At the r²SCAN+SOC level, the (11-20) surface plane of AuGaSc (space group P6_3/mmc) (8.8 Å slab) shows a density of states within about 0.2 eV of the Fermi level of 0.555 states/eV per atom. At the r²SCAN+D3(BJ)-ATM+SOC level, Nb3S4 (space group P-3m1) shows a volume of 17.1 Å³/atom. At the DFT-PBEsol level, Be2HgTe4Zn (space group Cm) shows an electron effective mass of 0.11 m_e. At the DFT-PBEsol level, the (010) surface plane of AsBi3Te3 (space group P2_1/m) (6.5 Å slab) shows a work function of 4.01 eV. At the DFT-r2SCAN level, AlAu5Cu4 (space group P4/mmm) shows a density of states within about 0.4 eV of the Fermi level of 0.274 states/eV per atom. According to WC, Sb_Si (6-fold site) in benitoite-type BaO9Si4 (substitution level 1/8) has a net spin moment of the cell of 0.998 μB and a largest spin moment on one atom of 0.294 μB. According to DFT-r2SCAN, Si substituting for Ir in Nb3Ir (space group Pm-3n) (1 in 8) has a lattice constant a of 5.140 Å, a mean distance from the doped site to its 12 nearest neighbours of 2.836 Å and a change in volume per atom of -0.457 %. At the HSE12 level, the (11-20) surface plane of Ca2Ga2SrZn2 (space group R-3m) (9.0 Å slab) shows a work function of 3.33 eV. At the DFT-PBEsol level, Si_As (site 2 of 2) in As2Ga5N2P (space group R3m) (substitution level 1/8) (remark: doubtful) shows a substitution energy of 0.83 eV. At the PET-MAD-S 1.6 (machine-learned potential) level, Mg_Si in A15 Nb3Si (space group Pm-3n) (substitution level 1/8) shows a substitution energy of 2.64 eV. According to DFT-HSE06, the (100) surface plane of CdSTe2Zn2 (space group I-4m2) (4.2 Å slab) has an electron affinity of 3.14 eV. According to BEEF-vdW, neutral V_Rh (site 1 of 4) in La3Rh8Sr (space group R3m) (36-atom supercell, referenced to the pure elements) (remark: doubtful: it includes the strain energy of another functional's geometry) has a formation energy of 1.70 eV. According to r²SCAN+D3(BJ), a two-dimensional (2D) nanosheet of TeTi (space group P4/nmm) (2L) has a calculated band gap of 0.00 eV. According to N12, the (100) surface of Y2Co2Zn (space group Immm) (6.1 Å film) (remark: doubtful: it includes the strain energy of another functional's geometry) has a surface energy of 1.61 J/m2. According to DFT-r2SCAN, neutral V_H in H4PtSr (space group Immm) (36 atoms per supercell) (remark: doubtful) has a net spin moment of the cell of 1 μB. According to DFT-HSE06, P substituting for O (site 7 of 8) in AgNb3O8 (space group Cm) (1 in 24) (remark: doubtful: it includes the strain energy of another functional's geometry) has a substitution energy of 6.24 eV. At the DFT-r2SCAN level, Pd_S in O3S (space group P2_1/c) (substitution level 1/8) (remark: doubtful: it includes the strain energy of another functional's geometry) shows a substitution energy of 6.28 eV. According to DFT-r2SCAN, CoFeMnV (space group F-43m) (remark: doubtful) has a density of states within about 0.2 eV of the Fermi level of 0.308 states/eV per atom, a mean Fermi velocity of 4.374 10⁵ m/s, a spin polarisation near the Fermi level of 72.85 % and a largest spin moment on one atom of 3.139 μB. At the r²SCAN+SOC level, AuCaSr2 (space group Pnma) (remark: doubtful: it includes the strain energy of another functional's geometry) shows a formation energy of -0.47 eV/atom. According to DFT-HSE06, the (010) surface plane of HgMgS2 (space group Pmc2_1) (7.0 Å slab) has a surface energy of 0.20 J/m2. At the DFT-PBEsol level, Mg_Bi (4-fold site) in Bi2LaPd (space group C2/m) (substitution level 1/16) shows a lattice constant a of 6.639 Å, a lattice constant b of 6.640 Å, a lattice constant c of 10.02 Å, a mean distance from the doped site to its 4 nearest neighbours of 2.724 Å and a change in volume per atom of -0.941 %. According to DFT (LDA), neutral Vac_V (12-fold site) in Ti5V8 (space group R-3m) (in the titanium-rich limit, using a cell of 52 atoms) (remark: doubtful: it includes the strain energy of another functional's geometry) has a formation energy of 1.24 eV. At the DFT-PBEsol level, the (11-20) surface plane of millerite (NiS) (4.7 Å slab) shows a calculated band gap of 0.00 eV. When bulk NiS (hexagonal NiAs-type, low-temperature phase, P63/mmc) is measured, the band gap is 0.15 eV (single crystal, optical reflectivity). At the vdW-DF-cx level, the (10-10) surface plane of CuNb2Zn3 (space group P6_3/mmc) (13.0 Å slab) shows a density of states within about 0.2 eV of the Fermi level of 0.693 states/eV per atom.